Calculated properties

tetragonal Mn4CoSiB2 (space group I4/mcm) was studied in r2SCAN, where its largest atomic moment equals 2.65 μB, its magnetisation equals 1.69 T, its size of the spin polarisation at Fermi level equals 4 % and its lead of parallel spins over the best other order equals 63 meV per magnetic atom.
Within HSE06, monoclinic Ac5Ge8 (space group C2/c) is found to have a calculated band gap of 0.00 eV.
rhombohedral Ba5Ti4Ge(BO3)10 (space group R-3) was studied in r2SCAN+rVV10, where its density equals 4.33 g/cm³, its energy above competing phases equals 17 meV/atom and its cohesive energy equals 6.66 eV/atom.
tetragonal Sr8YV3O16 (space group I4/m) was studied in r2SCAN+U, where its bulk modulus equals 119 GPa.
Within r2SCAN, tetragonal Mn3B (space group P42/n) is found to have a magnetic moment of 0.00 μB per atom.
orthorhombic Al2B (space group Cmcm) was studied in r2SCAN, where its magnetic moment equals 0.00 μB per atom.
Within r2SCAN, tetragonal Co2Pd3ZnAl3 (space group I4mm) is found to have a bulk modulus of 161 GPa.
Measurements on Mg0.75Cd0.25Te (alloy, F-43m) find a band gap of 2.8 eV (film). Within G₀W₀@HSE06, cubic ordered Mg0.75Cd0.25Te (space group P-43m) is found to have a least direct gap by G0W0 from HSE06 of 3.48 eV and an excess of the least direct gap over the band gap by G0W0 from HSE06 of 0.00 eV.
Within r2SCAN, orthorhombic Cu5InO4 (space group Pbcn) is found to have a density of 6.63 g/cm³, an energy above competing phases of 57 meV/atom and a cohesive energy of 4.11 eV/atom.
rhombohedral BaAl2Sb2O7 (space group R32) was studied in r2SCAN, where its density equals 4.39 g/cm³, its energy above competing phases equals 2 meV/atom and its cohesive energy equals 5.40 eV/atom.
Measurements on RbN3 (I4/mcm) find a formation enthalpy of -0.4184 kJ/mol (298 K, tabulated standard enthalpy of formation). Within r2SCAN, alpha-rubidium azide (space group I4/mcm) is found to have a formation energy of -0.18 eV per atom.
Within r2SCAN+rVV10, tetragonal Cs2Mn4BeP4 (space group P-4m2) is found to have a magnetic moment of 0.00 μB per atom.
orthorhombic Mo3Bi (space group Pmma) was studied in r2SCAN+rVV10, where its formation energy equals 0.04 eV per atom.
monoclinic MgMn2Rh2P4 (space group P21/c) was studied in r2SCAN, where its density equals 6.14 g/cm³, its energy above competing phases equals 94 meV/atom, its cohesive energy equals 4.26 eV/atom and its states at Fermi level equals 0.39 per eV per atom.
In the lab, NiMnO3 (R-3) shows an ordered moment of 2.2 μB (for Mn, neutron diffraction) and a saturation magnetisation of 0.126 T (ilmenite, 298 K). Within r2SCAN+U, ilmenite-type NiMnO3 is found to have a largest atomic moment of 2.57 μB, a magnetisation of 0.25 T and a lead of parallel spins over the best other order of -62 meV per magnetic atom.
the (131) orthorhombic LaCo4Ru surface (space group Cmmm) was studied in r2SCAN, where its surface energy equals 1.81 J/m².